First-principles data

| Crystal | Symmetry | System | Theory | Remark | Calculated bandgap [eV] | experimental value |
|---|---|---|---|---|---|---|
| orthorhombic PtCu$_{3}$ | No. 47 | - | MS2 | - | 0.00 | PtCu3 (disordered fcc (A1), Fm-3m): band gap 0 eV (metallic, no gap) |
| monoclinic BiSbTe$_{3}$ | No. 11 | - | revPBE+D3(BJ) | - | 0.00 | - |
| orthorhombic GeSiO$_{4}$ | No. 65 | lattice fixed to that of SnSiO$_{4}$ | PW91 | - | 0.85 | - |
| NaMn7O7F | P3m1 | - | PBE0 | not the ground state | 0.77 | - |
| hexagonal Ge$_{3}$Si | No. 187 | - | LDA | - | 0.18 | - |
| ScPb2SbO6 | P4/mmm | +3.6% biaxial strain in the (100) plane | optB88-vdW | - | 2.07 | - |
| NaLaSn2O6 | Imm2 | at 12 GPa | PBE | - | 2.59 | - |
| tetragonal titanium dioxide (TiO$_{2}$) | No. 137 | - | HSE06 | - | 3.98 | TiO2 (anatase, I41/amd): band gap 3.2 eV |
| tetragonal SrSnP | No. 129 | - | PBEsol | - | 0.00 | band gap 0 eV (a metal, no gap) |
| antifluorite Mg2Ge | Fm-3m | on the lattice of Mg2Si | r2SCAN+D3(BJ) | - | 0.41 | unstrained Mg2Ge (Fm-3m): band gap 0.57 eV |
| trigonal strontium cerate (SrCeO$_{3}$) | No. 156 | (0001) plane strained biaxially by -1% | PBEsol0 | - | 4.31 | - |
| trigonal indium arsenate (InAsO$_{4}$) | No. 152 | (0001) plane strained biaxially by +0.8% | HSE06@PBE | - | 4.20 | - |
| rhombohedral Li$_{8}$HfO$_{6}$ | No. 148 | P = 9 GPa | PBE0@PBE | - | 8.23 | - |
| tetragonal TaSbS$_{5}$ | No. 107 | P = 20 GPa | PBEsol | doubtful | 0.00 | - |
| monoclinic Fe$_{3}$CoMn$_{3}$ | No. 8 | (100) plane strained biaxially by +0.5% | LDA | doubtful | 0.00 | - |
| trigonal Mo$_{2}$S$_{3}$Te | No. 156 | (0001) biaxial strain, ε$_{∥}$ = -4.5%, ε$_{⊥}$ = 0 | r2SCAN+D3(BJ) | - | 0.60 | - |
| tetragonal SnGeN$_{2}$ | No. 122 | P = 16 GPa | rSCAN | doubtful: the gap is so narrow that the bands may be crossed or inverted | 0.07 | - |
| cubic Cd$_{3}$ZnS$_{4}$ | No. 215 | - | HSE06@PBE | - | 2.28 | - |
| trigonal Al$_{3}$PAs$_{2}$ | No. 156 | [11$\bar{2}$0], [0001] shear strain component = +4.5% | GW (G0W0@PBE) | - | 1.80 | - |
| monoclinic Al$_{4}$As$_{3}$Sb | No. 8 | (010) plane strained biaxially by +0.5% | HSE06@PBE | - | 1.57 | - |
| rhombohedral SrHfC$_{3}$N$_{6}$ | No. 146 | [0001], [1$\bar{1}$00] shear strain component = +2.25% | PBE0@PBE | - | 5.67 | - |
| Ga2AlP3 | Imm2 | +4.5% shear strain between [001] and [100] | HSE06@PBE | - | 2.05 | - |
| monoclinic Zr$_{4}$Hf$_{3}$N$_{7}$ | No. 12 | (001) plane strained biaxially by +2% | r2SCAN | - | 0.00 | - |
| trigonal Al$_{3}$SbAs$_{2}$ | No. 156 | - | GW (G0W0@PBE) | - | 1.27 | - |
| hexagonal tin selenide (SnSe) | No. 186 | - | PBE0 | - | 1.78 | SnSe (Pnma): band gap 0.85 eV (300 K, infrared absorption edge) |
| monoclinic Ga$_{3}$AlO$_{6}$ | No. 8 | -0.75% uniaxial strain parallel to [001] | HSE06@PBE | - | 4.23 | Al0.5Ga1.5O3 (alloy, monoclinic beta, C2/m): band gap 5.15 eV (film, XPS energy loss onset) |
| zinc blende silicon carbide | - | -0.75% uniaxial strain parallel to [110] | GW (G0W0@PBEsol) | - | 2.17 | unstrained SiC (3C, F-43m): band gap 2.2 eV (bulk) |
| monoclinic ZrHf$_{2}$SiO$_{8}$ | No. 6 | - | PBEsol | - | 2.66 | - |
| trigonal ScMn$_{2}$Sb$_{2}$ | No. 164 | - | r2SCAN | - | 0.00 | - |
| SnSi4C5 | R3m | at 12 GPa | PBE0+D3(BJ)-ATM | - | 2.49 | - |
| KMnF3 | P4/mmm | - | HSEsol | - | 3.81 | - |
| TaNbO5 | Cm | +6.75% shear strain between [100] and [010] | PBE | - | 2.21 | - |